## Rb₃Nb(O₂)₄ (space group I4̄2m)
r2SCAN meta-GGA results
enthalpy of formation: -1.5 eV/atom

## K₃SbSe₃S (space group Cc)
r²SCAN+rVV10 results
enthalpy of formation: -1.0 eV/atom

## Lu2Ir2Ga (space group Immm)
r²SCAN+rVV10 results
enthalpy of formation: -1.0 eV/atom

## NaNbO2F2 (space group P21/c)
r2SCAN meta-GGA results
enthalpy of formation: -3.1 eV/atom

## 2H-WSe₂
r²SCAN+rVV10 results
enthalpy of formation: -0.6 eV/atom
experiment: formation enthalpy = -190 kJ/mol (at 298 K)

## Na3BN2 (space group P42/mnm)
r2SCAN meta-GGA results
enthalpy of formation: -0.6 eV/atom

## yttrium selenide (Y₅Se₇) (space group C2/m)
r2SCAN meta-GGA results
enthalpy of formation: -2.2 eV/atom

## niobium zinc germanide (NbZn₂Ge) (space group I4/mmm)
r2SCAN meta-GGA results
enthalpy of formation: -0.2 eV/atom

## nickel zirconium silicide (Ni₂ZrSi) (space group P6₃/mmc)
r2SCAN meta-GGA results
enthalpy of formation: -0.8 eV/atom

## Ba₂Al₂GeSi (space group P6̄m2)
r²SCAN+rVV10 results
enthalpy of formation: -0.5 eV/atom

## CaMgAsH (space group P3m1)
r2SCAN meta-GGA results
enthalpy of formation: -0.9 eV/atom

## lutetium rhenium silicide (LuReSi) (space group Pnma)
r2SCAN meta-GGA results
enthalpy of formation: -0.6 eV/atom

## K2Pd3Bi3 (space group P-6m2), no spin
r²SCAN+rVV10 results
enthalpy of formation: -0.3 eV/atom

## CaCuGa (space group Pnma)
r2SCAN meta-GGA results
enthalpy of formation: -0.4 eV/atom

## BaGa₂AsH₂ (space group Cm)
r2SCAN meta-GGA results
enthalpy of formation: -0.5 eV/atom

## SrGe₂Se₃ (space group Cm)
r²SCAN+rVV10 results
enthalpy of formation: -0.8 eV/atom